formula  symmetry  system  experiment  method  theoretical band gap Eg [eV]
MgIr2Zn5  Amm2, No. 38  -  -  HSE06 hybrid DFT  0.0
BrF  Cmc2_1, No. 36  -  -  r²SCAN+rVV10  1.4
NaAg2Cu2Fe5Se10  I-4, No. 82  -  -  HSE06 hybrid DFT  1.6
Y2Ge2N4Se  P-3, No. 147  -  -  r²SCAN+rVV10  2.9
ScNbN2  P6_3/mmc, No. 194  no spin  -  r2SCAN meta-GGA  0.1
Ag2In2Te3S  C2  -  -  HSE06 hybrid DFT  1.1
K2NaP  P63/mmc  -  -  r2SCAN meta-GGA  0.8
RbLi(NO3)2  P2_12_12_1, No. 19  start: r²SCAN  -  GW (G0W0 from r²SCAN)  8.1
Th4AuAs3  Pm-3m, No. 221  -  -  HSE06 hybrid DFT  0.0
Si2BAs  I-42d, No. 122  -  -  HSE06 with spin-orbit coupling  0.6
LiMnBi  P4/nmm  -  -  r2SCAN meta-GGA  0.6
CuSiO3  P-1, No. 2  -  CuSiO3 (dehydrated dioptase, R-3): band gap = 3.52 eV (powder, 300 K, UV-VIS reflectance)  r²SCAN+U  2.2
LiNbMoB6  R3m  -  -  HSE06 hybrid DFT  0.0
KW4O12  Im-3m, No. 229  -  -  r2SCAN meta-GGA  0.0
TaFe2  Fd-3m, No. 227  -  TaFe2 (P63/mmc): band gap = 0 eV (metallic, no gap)  r2SCAN meta-GGA  0.0
Rb5GeO3(NH)(NH2)  P-1, No. 2  -  -  B3LYP  3.3
pyrochlore AgSbO3  -  -  band gap = 2.3 eV (powder, spectroscopic ellipsometry)  HSE06 hybrid DFT  2.1
V5O8  Cc, No. 9  -  -  r²SCAN+U  0.7
SrSiN2  P2_1/c, No. 14  -  band gap = 4.2 eV (powder, diffuse reflectance)  HSE06 hybrid DFT  4.1
MgSiF6  P-31c, No. 163  -  -  HSE06 hybrid DFT  10.5
Sr9Ga20O34Cl10  P-3  -  -  r²SCANh  4.0
Li3In2Se4F  I-4m2, No. 119  -  -  r2SCAN meta-GGA  1.9
La2Mo2Te5  P21/m  -  -  r²SCAN+rVV10  0.0
Lu2Cd(NO3)8  I-4  start: r²SCAN  -  GW (G0W0 from r²SCAN)  7.8
ZrO2  Pa-3, No. 205  -  ZrO2 (phase not stated): band gap = 5.8 eV (indirect)  HSE06 hybrid DFT  4.9
Ag4(SeO3)Se  P2_13, No. 198  -  -  HSE06 hybrid DFT  1.2
MnVO3  Cc, No. 9  -  -  r²SCAN+U  0.6
Mn2ZnAs2  Ibam, No. 72  -  -  HSE06 hybrid DFT  1.2
FeRhGa2  Fm-3m  -  -  DFT (PBEsol)  0.0
NbSe  Pmc21  -  -  r²SCAN+rVV10  0.0
GdSc3O6  Pc, No. 7  -  -  r2SCAN meta-GGA  4.6
LiBC  P6_3/mmc, No. 194  -  -  HSE06 hybrid DFT  1.6